formula, symmetry, case, functional, remark, result, observed
B1 magnesium monoxide, -, P = 12 GPa, GW (G0W0@PBE), -, calculated lowest direct band-gap energy E_dir 8.046 eV, "MgO (rock-salt, Fm-3m) at ambient pressure: band gap = 7.8 eV (approximate)"
hexagonal Mo2AsP, P-6m2, -, DFT-PBE, -, DOS near E_F (about ±0.2 eV) 0.458 states/eV per atom; average v_F 5.430 10⁵ m/s, -
rhombohedral ScInN2, R-3m, -, vdW-DF2, -, volume 13 Å³ per atom, -
TiNbWAl5, P4/mmm, -, DFT-PBEsol, without LO-TO splitting, highest Γ-point phonon frequency 340 cm-1, -
NaCl-type lithium hydride, -, -, DFT-PBE, -, volume 8 Å³ per atom, volume = 8.16 Å³/atom (diffraction)
Hf, Fm-3m, -, DFT-PBEsol, -, volume 22 Å³ per atom, Hf (P63/mmc): volume = 22.38 Å³/atom (diffraction)
cubic NiI (nickel(I) iodide), Fm-3m, -, DFT (LDA), -, volume 19 Å³ per atom, -
MgAl2O4 spinel, Fd-3m, "-4.5% biaxial strain in the (001) plane, other dimensions held", DFT (LDA), -, directionally averaged hole effective mass (harmonic mean) 1.835 mₑ, -
Ti3CdN, Pm-3m, -, PET-OMat-S (machine-learned potential), -, lowest Γ-point phonon frequency excluding acoustic modes (imaginary reported as negative) 163.3 cm-1, -
B2 ScAg, -, "ε = +3% along [001], all other strain components zero", DFT-PBEsol, -, DOS near E_F (about ±0.2 eV) 0.853 states/eV per atom; average v_F 4.358 10⁵ m/s; direction-averaged Drude plasma frequency 4.935 eV; ab-plane unscreened plasma frequency 4.889 eV; ω_p ∥ c 5.026 eV; orientationally averaged ρλ figure of merit 10.40 10⁻¹⁶ Ω m², -
cubic ZnTe (zinc telluride), F-43m, -, DFT-PBEsol, -, density 5.736 g/cm^3; average nearest-neighbor distance ⟨d_NN⟩ 2.628 angstrom; unit cell dimension a 6.068 angstrom; average Te-site bond length (4 nearest neighbors) 2.628 angstrom, "density = 5.641 g/cm³ (sphalerite type, 298 K, X-ray diffraction), a = 6.1 Å (300 K)"
perovskite caesium cadmium fluoride, -, (001) plane strained biaxially by +2%, DFT-r2SCAN, doubtful, directionally averaged hole effective mass (harmonic mean) 1.002 mₑ, -
tetragonal Ga2SbP3, I-4m2, -, PET-OMat-S (machine-learned potential), -, volume 24 Å³ per atom, -
cubic ScSe (scandium monoselenide), Fm-3m, same cell size and shape as ScS, DFT-r2SCAN, doubtful, resistivity ρ at 300 K 23 μΩ cm, -
tetragonal B2NP, P-4m2, "(001) in-plane biaxial strain of -1.5%, no out-of-plane cell relaxation", DFT-r2SCAN, -, average nearest-neighbor distance ⟨d_NN⟩ 1.733 angstrom; distance from boron to the closest atom in its first coordination shell 1.657 angstrom; maximum distance from B to its first-shell neighbors 1.873 angstrom, -
3R-calcium disilicide, -, uniaxial strain ∥ [1-100]: -2.4%, DFT-PBEsol, -, resistivity ρ at 300 K 31 μΩ cm, "unstrained CaSi2 (3-layer polytype, R-3m): resistivity = 33.2 μΩ cm (polycrystal, 273 K)"